DFT results

crystal; space group; system; functional; remark; result; measured
HfN4SiZr; Imma, No. 74; -; r²SCAN; -; bulk modulus 246 GPa; -
Li2N2Ti; Pmma, No. 51; -; r²SCAN; -; energy of formation -1.25 eV per atom; -
TlAgMg23Cd7O32; Cm; -; r²SCANh; -; energy of formation -2.34 eV per atom; -
CsO6Ru3; P21/m, No. 11; -; r²SCAN+U; -; energy of formation -1.13 eV per atom; -
iron(II) thiocyanate; C2/m, No. 12; -; r²SCAN+rVV10; -; "density 2.49 g/cm³; energy above competing phases 365 meV/atom; cohesive energy 5.05 eV/atom"; -
O8Ti3Zr; P2/c, No. 13; -; r²SCAN; -; volume 10.5 Å³ per atom; -
HfO6Ti2; P-31m, No. 162; -; r²SCAN; -; net moment 0.00 μB per atom; -
Ge10RbTe2Y12(010) surface; Cmmm, No. 65; -; r²SCAN; -; surface energy 0.19 J/m²; -
B30CrNb14; P6/mmm, No. 191; -; r²SCAN; -; volume 9.2 Å³ per atom; -
LiCa2Mg12Ni4AlO20; Cm; -; r²SCAN+U+rVV10, without spin-orbit coupling, over all directions; -; mean electron mass 2.83 electron masses; -
AgO2Pd(101) surface; I41/amd, No. 141; slab: large; r²SCAN; -; adsorption energy of H2O by r2SCAN -1.02 eV; -
double perovskite cesium sodium indium chloride; -; -; r²SCAN+rVV10; -; net moment 0.00 μB per atom; -
C2NTa3; Immm, No. 71; -; r²SCAN; -; volume 11.0 Å³ per atom; -
Cu2HgGeTe2S2; Fmm2; -; r²SCAN; -; energy of formation -0.21 eV per atom; -
GaMn2N; P63/mmc, No. 194; -; SCAN; -; energy of formation -0.38 eV per atom; -
Sc3MgC2; P63/mmc; dilute O solute; r²SCAN; -; "heat of solution of O on C's site -7.06 eV; heat of solution of O on C's site at saturation -0.28 eV; change of volume by one atom of O on C's site -7.2 Å³"; -
Ir3NiO6; P2/m, No. 10; -; r²SCAN; -; bulk modulus 235 GPa; -
pseudowollastonite-type strontium germanate; C2/c, No. 15; -; r²SCAN; -; energy of formation -2.52 eV per atom; -
potassium hexafluoroarsenate; R-3m, No. 166; -; r²SCAN; -; volume 14.0 Å³ per atom; volume 14.11 Å³/atom (diffraction)
InNaTe2; I4/mcm, No. 140; -; HSE06; -; calculated band gap 1.34 eV; -
GaMn2Ni3(221) surface; C2/m, No. 12; -; r²SCAN; -; surface energy 1.75 J/m²; -
N8OZr8; P3m1, No. 156; -; r²SCAN; -; volume 12.2 Å³ per atom; -
Ba4Ag4In16H; Pmm2; no spin; r²SCAN; -; volume 26.4 Å³ per atom; -
Bi7O48PdPtSc7Sr16(100) surface; P1, No. 1; -; r²SCAN; -; surface energy 1.27 J/m²; -
Eu3GaO; P21/m; (100) surface; r²SCAN; perhaps lowered by a distortion; surface energy 0.73 J/m²; -
Ni2RhSb2Te2; P-3m1, No. 164; -; r²SCAN; -; volume 21.3 Å³ per atom; -
MoO6RbV; Pnma, No. 62; -; r²SCAN; -; "density 3.98 g/cm³; energy above competing phases 19 meV/atom; cohesive energy 5.46 eV/atom"; -
Zr19C16As4; C2/m; -; r²SCAN; -; "shear modulus 132 GPa; Young's modulus 323 GPa"; -
Cu3Ge4NaO12; Im-3, No. 204; -; r²SCAN; -; energy of formation -1.43 eV per atom; -
AuAs11S12Br12; P1; -; HSE06+D3; -; density 4.47 g/cm³; -
BaGeC; Immm; -; r²SCAN+rVV10; -; "density 5.05 g/cm³; energy above competing phases -11 meV/atom; cohesive energy 5.18 eV/atom; states at Fermi level 0.24 per eV per atom"; -
vaterite calcium carbonate; C2/c, No. 15; -; r²SCAN; -; "density 2.66 g/cm³; energy above competing phases 7 meV/atom; cohesive energy 6.07 eV/atom"; "CaCO3 (R-3c): cohesive energy 5.908 eV per atom (standard enthalpy of atomisation); CaCO3 (vaterite): density 2.645 g/cm³ (298 K)"